DFT results

## BeZnSn2As4 (I-4)
DFT (PBEsol) results
calculated band gap Eg: 0.39 eV

## NbWSe3Te (P3m1)
r2SCAN+D3(BJ) results
a-axis lattice constant: 3.424 Å
cell parameter along the c axis: 13.30 Å
ρ_calc: 7.888 g/cc
average distance from each atom to its closest neighbor: 2.596 Å

## In2Al3As5 (I-4m2), at 4 GPa
HSE06 hybrid DFT results
wavenumber of the lowest-lying optical phonon at the Brillouin zone centre (negative if imaginary): 48.92 cm⁻¹

## Ca3PtO4 (I4/mmm)
HSE06 hybrid DFT results
atomic volume: 13.7 Å3/atom

## wolframite-type NiMoO4 (P2/c)
r2SCAN+rVV10 results
remark: not the ground state
largest single-site spin moment (m_max): 1.669 μ_B
experimental value: NiMoO4 (C2/m): ordered moment = 1.62 μB (for Ni, 1.5 K, neutron powder diffraction)

## ordered Cd0.25Zn0.75Te (P-4m2)
DFT (PBEsol) results
atomic volume: 29.4 Å3/atom

## Sc4GeSe2P (P2/m)
MACE-MPA-0 (machine-learned potential) results
remark: without LO-TO splitting
highest optical phonon frequency at Γ: 287 cm⁻¹

## NbWMoSi6 (Fmm2)
HSE06 hybrid DFT results
atomic volume: 13.7 Å3/atom

## Ag3AlB8 (P6/mmm), on the lattice of Mg3AlB8
DFT-LDA results
N(E) within ~0.4 eV of EF: 0.242 states/eV per atom

## 1T-TaS2 (P-3m1)
DFT-LDA results
atomic volume: 18.0 Å3/atom
experimental value: TaS2 (Fmm2): volume = 35.06 Å³/atom (diffraction)

## SrAg5Zn (I-4m2)
r2SCAN meta-GGA results
e-ph resistivity at 300 K (I ∥ ab): 13.13 uOhm cm
c-axis electron-phonon resistivity at 300 K: 16.47 uOhm cm
EPC constant λ: 0.358
electron mean free path at 300 K: 12.11 nm

## In5GaSe3S3 (P3m1), +2.25% biaxial strain in the (0001) plane, other dimensions held
r2SCAN+D3(BJ) results
strain energy: 8.651 meV atom⁻¹
mean in-plane stress σ∥ (positive = tensile): 2.166 GPa

## AgCuNi2O4 (P-6m2)
r2SCAN meta-GGA results
wavenumber of the lowest-lying optical phonon at the Brillouin zone centre (negative if imaginary): 46.51 cm⁻¹

## CoPdNi4 (F-43m)
DFT (PBEsol) results
atomic volume: 11.4 Å3/atom

## EuAl2GaSi (I4mm)
DFT (PBEsol) results
ρ_calc: 5.344 g/cc
average distance from each atom to its closest neighbor: 2.641 Å
a-axis lattice constant: 4.148 Å
cell parameter along the c axis: 10.97 Å
average nearest-neighbor distance at the 16-coordinate Eu site: 3.309 Å

## GePb4C (Cm)
HSE06 hybrid DFT results
atomic volume: 29.9 Å3/atom

## Hf3In (Pm-3n), at 6 GPa
DFT (PBEsol) results
wavenumber of the lowest-lying optical phonon at the Brillouin zone centre (negative if imaginary): 84.45 cm⁻¹

## CdZnSeTe (P3m1)
r2SCAN meta-GGA results
remark: without LO-TO splitting
highest optical phonon frequency at Γ: 221 cm⁻¹

## W2AgCuAl8 (P312)
MACE-MPA-0 (machine-learned potential) results
formation energy per atom: -0.05 eV per atom

## YZr2Pt2Rh (I4mm)
r2SCAN meta-GGA results
remark: doubtful: the cell and its end members may not have kept one structure
formation energy referenced to the P4/mmm phases of YZr2Rh3 and YZr2Pt3: -3.079 meV atom⁻¹

## T′-La2PdO4 (I4/mmm), on the lattice of La2CuO4
r2SCAN meta-GGA results
wavenumber of the lowest-lying optical phonon at the Brillouin zone centre (negative if imaginary): -113.0 cm⁻¹

## SrCuO6I (P312), +1.5% uniaxial strain along [1-100], other dimensions held
r2SCAN meta-GGA results
remark: doubtful: two programs disagree under PBEsol
strain energy: 1.889 meV atom⁻¹
uniaxial stress (tension positive): 2.940 GPa

## Sc4SbTe4 (C2/m), -3% uniaxial strain along [001]
r2SCAN meta-GGA results
remark: without LO-TO splitting
highest optical phonon frequency at Γ: 231 cm⁻¹

## Pb2Fe2OS2F2 (I4/mmm), -1% biaxial strain in the (001) plane
r2SCAN meta-GGA results
atomic volume: 16.3 Å3/atom

## AgSn2 (Fm-3m), +0.8% biaxial strain in the (111) plane
PET-OMAD-S (machine-learned potential) results
atomic volume: 24.7 Å3/atom

## ZrNbB4 (Pmmm), 1 + 1 superlattice
DFT (PBEsol) results
ρ(300 K): 8.1 uOhm cm

## Nb3VAu4Al4 (C2/m)
DFT (PBEsol) results
net spin moment: 0.14 Bohr magnetons per atom

## ScGa2AlN4 (P-4m2), -3% biaxial strain in the (110) plane
optB88-vdW results
strain energy: 15.35 meV atom⁻¹
mean in-plane stress σ∥ (positive = tensile): -6.967 GPa

## Cd3Zn3SeTe5 (P3m1), +3% uniaxial strain along [0001]
DFT (PBEsol) results
wavenumber of the lowest-lying optical phonon at the Brillouin zone centre (negative if imaginary): 20.99 cm⁻¹

## CaOCl (C2/m)
r2SCAN meta-GGA results
electron band mass: 1.78 mₑ

## Zr2PbGeS6Se2 (Cm)
vdW-DF3-opt1 results
formation energy per atom: -0.96 eV per atom

## KGe2H3O5 (P1)
DFT (PBEsol) results
GH: 13.10 GPa
Hill-averaged Young's modulus: 35.34 GPa
Poisson's ratio (Hill): 0.349
polycrystalline longitudinal sound velocity: 4.527 km/s
transverse acoustic velocity vT in polycrystalline form: 2.182 km/s